DFT results

In4GaP5 (I-4) | r²SCAN | cell volume per atom 24.5 Å3/atom
tetragonal intermetallic Sc₄Au₃Cu (P4/mmm), (001) in-plane biaxial strain of +0.75% | GGA-PBEsol | cell volume per atom 18.5 Å3/atom
hexagonal Mn₅Ge₃ (P6₃/mcm), (0001) in-plane biaxial strain of -1.2% | CHGNet 0.3.0 (machine-learned potential) | cell volume per atom 13.6 Å3/atom
rhombohedral intermetallic Ag₃Cu₂NiSn₂ (R3m) | r²SCAN | cell volume per atom 16.3 Å3/atom
V6RuCo (Pm-3), -1% uniaxial strain along [001] | r²SCAN | cell volume per atom 12.8 Å3/atom
monoclinic cadmium iodide (CdI₃) (C2) | GGA-PBEsol | cell volume per atom 42.8 Å3/atom
TaPt6Ni2 (C2/m) | GGA-PBEsol | cell volume per atom 14.2 Å3/atom
tetragonal barium niobium oxide (Ba₂Nb₅O₉) (P4/mmm), (100) in-plane biaxial strain of +2.25% | r2SCAN+D3(BJ)+SOC | cell volume per atom 13.7 Å3/atom; vs experimental value: unstrained Ba2Nb5O9 (P4/mmm): volume = 13.29 Å³/atom (diffraction)
orthorhombic intermetallic Ti₅CrMn₆ (Immm) | GGA-PBEsol | cell volume per atom 12.3 Å3/atom
trigonal intermetallic Co₄Pd₃Ni₃ (P3m1) | HSE | cell volume per atom 13.0 Å3/atom
orthorhombic Co₃GeSi (Cmcm), without spin polarization | r²SCAN | cell volume per atom 11.7 Å3/atom
orthorhombic CdHg₄SeTe₄ (Imm2) | HSE | cell volume per atom 34.0 Å3/atom